DFT results

## Ge2AsS2 (C2/m)
r²SCAN results
atomic volume: 24.9 Å³/atom

## Ni5Al6 (Immm)
r²SCAN results
mean E_vac for a set of vacancies: 1.13 eV

## CuTi2O5 (C2/c)
r²SCAN+U results
bulk modulus B0: 174 GPa

## MgHfO3 (R3c)
r²SCAN results
bulk modulus B0: 172 GPa

## ordered GaSb0.25P0.75 (010) surface (Amm2)
r²SCAN+rVV10 results
surface energy γ: 0.97 J m-2

## BaGa2Se2S2 (Cccm)
r²SCAN+rVV10 results
density: 4.37 g/cm3
energy above the convex hull of competing phases: 11 meV per atom
cohesive energy (E_coh): 4.17 eV per atom

## Zr2MoO6 (P-1)
HSE06 results
remark: the magnetic order is undecided
magnetic moment per atom: 0.00 Bohr magnetons per atom

## Ba6Ge5N2 (Pmmn)
r²SCAN results
bulk modulus B0: 39 GPa

## Sc4In2O9 (P-3c1)
HSE06 results
computed Eg (direct): 5.52 eV
computed energy gap including spin-orbit interaction: 5.36 eV

## Ba4Fe4O11 (P1), point defect V_Fe^{0}
r²SCAN results
change in total cell magnetization due to one vacancy: 2 μB

## Sc3GaO (Pm-3m)
r²SCAN results
degree of elongation of the equilibrium particle shape: 1
flatness of the equilibrium crystal habit: 1
area fraction of the dominant facet family in the Wulff shape: 51 %
weighted surface energy of the Wulff shape: 1.327 J m-2
5 nm particle formation energy: -1.466 eV per atom
sphericity of the equilibrium crystal shape: 0.94

## epsilon-NbN
r²SCAN results
bulk modulus B0: 279 GPa
observed: NbN (hexagonal epsilon-NbN, P63/mmc): bulk modulus = 373.3 GPa (ceramic, 300 K, ultrasonic interferometry)

## MgTiN2 (R-3m), point defect C_N
r²SCAN, against HSE06's band edges results
position of the defect's donor level below E_CBM: 1.06 eV
deepest defect transition level, from the nearer of the VBM and CBM: 0.23 eV
carbon acceptor ionization energy: 0.23 eV

## SrBe3O4 (P-62c)
r²SCAN+rVV10 results
formation energy from the elements: -3.03 eV per atom

## TiCoSi (Pnma), (210) surface
r²SCAN results
remark: on (210), with the saddle 0.43 eV below the gas
energy barrier for dissociating gaseous NH3 on the surface (r²SCAN): 0.00 eV

## NiSn24Ge7Te32 (R3m)
r²SCAN+rVV10 results
atomic volume: 31.0 Å³/atom

## SmNb2N4 (Cmcm), point defect V_N^{0}
r²SCAN results
remark: 4f moments left out
change in total cell magnetization due to one vacancy: 0.00 μB

## Be2Ge2As3P (C2), (101) surface
r²SCAN results
surface energy γ: 1.02 J m-2

## ZnPtO3 (R-3)
HSE06 results
computed Eg (direct): 3.46 eV

## K2SnSe3 (P-1), (101) surface
r²SCAN+rVV10 results
ionization potential (IP): 5.14 eV

## Ca5Pt2 (C2/c), (111) surface, slab: large
RPBE results
CH3 adsorption energy using the revised PBE functional of Hammer, Hansen and Nørskov: 0.29 eV

## ScMnPt6 (111) surface (P4/mmm)
r²SCAN results
surface energy γ: 2.03 J m-2

## RuTa3S8 (Imm2)
r²SCAN results
shear elastic modulus: 24 GPa
Young's modulus: 59 GPa

## Tl9HoTe6 (110) surface (I4/m)
r²SCAN+rVV10 results
surface energy γ: 0.32 J m-2